According to DFT-HSE06, (H$_{3}$O)$_{8}$NiSn$_{3}$Cl$_{24}$·32H$_{2}$O (P$\bar{1}$, No. 2) has a calculated band gap of 2.34 eV.
At the r2SCAN+rVV10 level, As1 S3 Sb1 (P2$_{1}$/c, No. 14) shows a calculated band gap of 1.91 eV. In experiments on As1 S3 Sb1 (amorphous), the optical gap is 1.87 eV (film, 298 K, indirect allowed Tauc fit, after 532 nm laser illumination, optical transmission).
According to G0W0 with spin-orbit coupling, Be1 Cs1 H5 Si1 (Pnnm, No. 58) has a calculated band gap of 6.04 eV.
According to DFT-HSE06, HgAl2TeSe3 (P1) has a calculated band gap of 2.18 eV.
According to r2SCAN0, Lu5 Mg1 O18 Sc5 Si1 (Cm, No. 8) has a calculated band gap of 5.75 eV.
According to r2SCAN+rVV10, Nb2 Pd1 Se6 (P2$_{1}$/c, No. 14) has a calculated band gap of 0.00 eV.
According to DFT-r2SCAN, As1 Co1 Ru1 (P$\bar{6}$2m, No. 189) has a calculated band gap of 0.00 eV.
At the r2SCAN+rVV10 level, wurtzite zinc telluride shows a calculated band gap of 1.85 eV. As measured, ZnTe (P63mc) has a band gap of 2.3 eV (nanostructure, micro-photoluminescence of single nanowires at room temperature).
At the DFT-HSE06 level, Ge1 Sc2 Te4 (R$\bar{3}$m, No. 166) shows a calculated band gap of 1.23 eV.
At the DFT-r2SCAN level, Zr24Au10C12AsP (P21/m) shows a calculated band gap of 0.00 eV.
According to r2SCAN+rVV10, Nb5V7O30 (P2) has a calculated band gap of 1.87 eV.
According to DFT-HSE06, antiferrodistortive europium(II) titanate has a calculated band gap of 0.52 eV.